Computed values

When MoHfMgO₆ in #102 is calculated with r2SCAN, the atomic volume is 11.5 Å³ per atom. When ZrSc₂CaO₆ in #146 is calculated with r2SCAN, the atomic volume is 12.5 Å³ per atom. We ran r2SCAN on LaCa₆Sr in #12 and found that its atomic volume is 44.6 Å³ per atom. When Ti2RhPt5 in Pbam is calculated with r2SCAN, the atomic volume is 14.8 Å³ per atom. We ran r2SCAN on ZnSnF4 in C2/c and found that its atomic volume is 14.1 Å³ per atom. When Zn₂La in #191 is calculated with r2SCAN, the atomic volume is 22.9 Å³ per atom. As measured, Zn2La (Imma) has a volume of 23.00 Å³/atom (diffraction). We ran r2SCAN+U+rVV10 on VPbCaCl₆ in #163 and found that its atomic volume is 26.6 Å³ per atom. We ran r2SCAN+U+rVV10 on TlYFeCl6 in C2 and found that its atomic volume is 29.1 Å³ per atom. When In₅Au₂Sr in #71 is calculated with r2SCAN, the atomic volume is 24.8 Å³ per atom. We ran r2SCAN+rVV10 on K3Na2I5 in Immm and found that its atomic volume is 38.9 Å³ per atom. When ZrScS₂ in #160 is calculated with r2SCAN, the atomic volume is 17.8 Å³ per atom. When RuTiCa₂O₆ in #14 is calculated with r2SCAN, the atomic volume is 11.2 Å³ per atom.